Computed values

compound	symmetry	method	remark	result	expt.
KCuFeF6	P4/nmm	r2SCAN+U	-	largest atom-resolved magnetic moment 4.02 Bohr magnetons; magnetization 0.00 T; energy gain of the FM state over the most stable alternative spin configuration -110 meV per magnetic atom	-
Ag2NiFeF7	Imma	r2SCAN+U	-	largest atom-resolved magnetic moment 4.06 Bohr magnetons; magnetization 0.24 T; energy gain of the FM state over the most stable alternative spin configuration -42 meV per magnetic atom	saturation moment per atom 0.191 μB (spontaneous moment, extrapolated to 0 K, magnetisation)
CuGe2O5(OH)	Pmn21	r2SCAN+rVV10	the magnetic order is undecided	largest atom-resolved magnetic moment 1.06 Bohr magnetons; magnetization 0.27 T; energy gain of the FM state over the most stable alternative spin configuration 0.0 meV per magnetic atom	-
KCo4S4	Cmmm	r2SCAN	-	largest atom-resolved magnetic moment 1.96 Bohr magnetons; magnetization 0.31 T; absolute spin polarisation at the Fermi level 98 %; energy gain of the FM state over the most stable alternative spin configuration -46 meV per magnetic atom	-
magnesium manganese oxide Mg2MnO3	#164	r2SCANh	-	largest atom-resolved magnetic moment 4.20 Bohr magnetons; magnetization 0.00 T; energy gain of the FM state over the most stable alternative spin configuration -86 meV per magnetic atom	-
LiMnFeO4	Cm	r2SCAN+U	-	largest atom-resolved magnetic moment 3.89 Bohr magnetons; magnetization 0.00 T; energy gain of the FM state over the most stable alternative spin configuration -102 meV per magnetic atom	-
sodium copper vanadium fluoride Na3Cu2V3F22	#2	r2SCAN+U+rVV10	-	largest atom-resolved magnetic moment 0.79 Bohr magnetons; magnetization 0.00 T	-
Gd2Tl intermetallic	#194	r2SCAN	-	largest atom-resolved magnetic moment 7.66 Bohr magnetons; magnetization 0.00 T; absolute spin polarisation at the Fermi level 0.0 %; energy gain of the FM state over the most stable alternative spin configuration -5 meV per magnetic atom	-
iron nitride Fe4N3	#166	r2SCAN	-	largest atom-resolved magnetic moment 2.97 Bohr magnetons; magnetization 0.00 T; absolute spin polarisation at the Fermi level 0.0 %; energy gain of the FM state over the most stable alternative spin configuration -314 meV per magnetic atom	-
magnesium cadmium manganese telluride Mg3Cd3Mn2Te8	#11	r2SCAN+rVV10	-	largest atom-resolved magnetic moment 4.39 Bohr magnetons; magnetization 0.00 T; energy gain of the FM state over the most stable alternative spin configuration -5 meV per magnetic atom	-
Ni4Fe4Ge3O16	#6	r2SCAN	the magnetic order is undecided	largest atom-resolved magnetic moment 3.88 Bohr magnetons; magnetization 0.75 T; energy gain of the FM state over the most stable alternative spin configuration -124 meV per magnetic atom	-
Fe4Ni5Ge3	P4/mmm	r2SCAN	-	largest atom-resolved magnetic moment 2.79 Bohr magnetons; magnetization 0.93 T; absolute spin polarisation at the Fermi level 21 %; energy gain of the FM state over the most stable alternative spin configuration 8 meV per magnetic atom	-
molybdenum cobalt boride MoCoB2	#62	r2SCAN	-	largest atom-resolved magnetic moment 0.44 Bohr magnetons; magnetization 0.00 T; absolute spin polarisation at the Fermi level 0.0 %; energy gain of the FM state over the most stable alternative spin configuration -3 meV per magnetic atom	-
cesium cobalt oxide Cs2Co2O5	#166	r2SCAN+rVV10	-	largest atom-resolved magnetic moment 2.63 Bohr magnetons; magnetization 0.00 T; energy gain of the FM state over the most stable alternative spin configuration -557 meV per magnetic atom	-
lithium barium magnesium arsenide LiBa2MgAs2	#72	r2SCAN	-	largest atom-resolved magnetic moment 0.14 Bohr magnetons; magnetization 0.06 T; absolute spin polarisation at the Fermi level 88 %; energy gain of the FM state over the most stable alternative spin configuration 35 meV per magnetic atom	-
strontium chromium arsenide SrCrAs	#194	r2SCAN	-	largest atom-resolved magnetic moment 3.87 Bohr magnetons; magnetization 0.00 T; absolute spin polarisation at the Fermi level 0.0 %; energy gain of the FM state over the most stable alternative spin configuration -17 meV per magnetic atom	-
FeNiP	Pnma	r2SCAN	-	largest atom-resolved magnetic moment 2.41 Bohr magnetons; magnetization 0.00 T; absolute spin polarisation at the Fermi level 0.0 %; energy gain of the FM state over the most stable alternative spin configuration -130 meV per magnetic atom	-
EuH2B2O3	#185	r2SCAN	-	largest atom-resolved magnetic moment 6.79 Bohr magnetons; magnetization 1.13 T; energy gain of the FM state over the most stable alternative spin configuration 2 meV per magnetic atom	-
Ba3LaFe4O12	R-3	r2SCAN	-	largest atom-resolved magnetic moment 3.67 Bohr magnetons; magnetization 0.00 T; energy gain of the FM state over the most stable alternative spin configuration -1 meV per magnetic atom	-
manganese cobalt germanide Mn2CoGe	#44	r2SCAN	-	largest atom-resolved magnetic moment 3.50 Bohr magnetons; magnetization 0.00 T; absolute spin polarisation at the Fermi level 0.0 %; energy gain of the FM state over the most stable alternative spin configuration -43 meV per magnetic atom	Mn2CoGe (F-43m): saturation moment per atom 0.7475 μB (polycrystal, 5 K, SQUID)
potassium copper vanadium selenide KCuVSe3	#63	r2SCAN	-	largest atom-resolved magnetic moment 1.74 Bohr magnetons; magnetization 0.12 T; absolute spin polarisation at the Fermi level 72 %; energy gain of the FM state over the most stable alternative spin configuration 5 meV per magnetic atom	-
perovskite-type CdVO3	-	r2SCAN	the magnetic order is undecided	largest atom-resolved magnetic moment 0.84 Bohr magnetons; magnetization 0.22 T; absolute spin polarisation at the Fermi level 100 %; energy gain of the FM state over the most stable alternative spin configuration 1 meV per magnetic atom	-
lithium manganese fluoride LiMn2F6	#1	r2SCAN+U	-	largest atom-resolved magnetic moment 4.12 Bohr magnetons; magnetization 0.00 T; energy gain of the FM state over the most stable alternative spin configuration -10 meV per magnetic atom	-
calcium aluminum chromium oxide Ca2AlCrO5	#46	r2SCAN+U	-	largest atom-resolved magnetic moment 2.35 Bohr magnetons; magnetization 0.00 T; energy gain of the FM state over the most stable alternative spin configuration -85 meV per magnetic atom	-
RbCr5Te6Se2	#12	r2SCAN	-	largest atom-resolved magnetic moment 3.11 Bohr magnetons; magnetization 0.47 T; energy gain of the FM state over the most stable alternative spin configuration 7 meV per magnetic atom	-
barium iron tin oxide Ba4Fe3SnO12	#204	r2SCAN	-	largest atom-resolved magnetic moment 3.07 Bohr magnetons; magnetization 0.54 T; absolute spin polarisation at the Fermi level 100 %; energy gain of the FM state over the most stable alternative spin configuration 10 meV per magnetic atom	-
rubidium lanthanum europium fluoride RbLaEuF6	#143	r2SCAN	the magnetic order is undecided	largest atom-resolved magnetic moment 6.77 Bohr magnetons; magnetization 0.57 T; energy gain of the FM state over the most stable alternative spin configuration 0.0 meV per magnetic atom	-
gallium chromium sulfide GaCrS3	#62	PBE	-	largest atom-resolved magnetic moment 2.67 Bohr magnetons; magnetization 0.00 T; energy gain of the FM state over the most stable alternative spin configuration -12 meV per magnetic atom	-
RbFeO2 (rubidium ferrite)	#122	r2SCAN+U	-	largest atom-resolved magnetic moment 3.68 Bohr magnetons; magnetization 0.00 T; energy gain of the FM state over the most stable alternative spin configuration -323.9 meV per magnetic atom	RbFeO2 (Pbca): ordered moment 3.925 μB (for Fe, neutron powder diffraction)
cesium molybdenum chloride Cs2MoCl4	#123	r2SCAN+U+rVV10	-	largest atom-resolved magnetic moment 2.68 Bohr magnetons; magnetization 0.00 T; energy gain of the FM state over the most stable alternative spin configuration -41 meV per magnetic atom	-
FeIn2Se4	R3m	r2SCAN+rVV10	-	largest atom-resolved magnetic moment 3.30 Bohr magnetons; magnetization 0.00 T; absolute spin polarisation at the Fermi level 0.0 %	-
lanthanum nickel chromium oxide La2NiCrO6	#2	r2SCAN	-	largest atom-resolved magnetic moment 1.75 Bohr magnetons; magnetization 0.40 T; energy gain of the FM state over the most stable alternative spin configuration 11 meV per magnetic atom	-